DFT results

formula  space group  system  method  result  expt.
TiMoCo2Al4  Pmm2  -  MACE-MPA-0 (machine-learned potential)  frequency of the lowest Γ-point optical mode (negative values denote imaginary frequencies) 74.91 cm-1  -
germanium-III  -  +0.75% [110] uniaxial strain  Tersoff (force field)  volume 21.8 Å^3/atom  unstrained Ge (P43212): volume = 20.45 Å³/atom (diffraction)